First-principles data

r²SCAN predicts that SnSiC₂ [P3m1] (-3% uniaxial deformation along [0001]) has a hole mass (harmonic mean over directions) of 0.496 m_e. PET-OMat-S (machine-learned potential) predicts that TiZrSiGe [Pmm2] has a volume of 17.2 Å³/atom. In experiments on unstrained Cu3Pd (Pm-3m), the volume is 12.56 Å³/atom (diffraction). LDA gives L12 Cu₃Pd (under biaxial strain of +1% in the (001) plane) a volume of 11.9 Å³/atom. PBE+D3(BJ) predicts that ZrSSe [P3m1] (constrained to the SnSSe lattice) has an elastic constant C33 of 38.01 GPa and an elastic constant C44 of 8.36 GPa. r²SCAN gives Ru₃TiO₈ [C2/m] (-1% uniaxial deformation along [001]) a longest distance from O to its first shell of neighbours of 2.010 Å and a mean transverse strain of 0.414 %. GW (G₀W₀@PBE) gives cubic HgF₂ (at 10 GPa) a theoretical band gap of 2.72 eV. rev-vdW-DF2 gives ReMoS₄ [P-6m2] a formation energy of -0.71 eV/atom. PW91 predicts that ZnBaOSe [Pm] (under biaxial strain of -1.5% in the (001) plane) has a hole mass (harmonic mean over directions) of 0.627 m_e.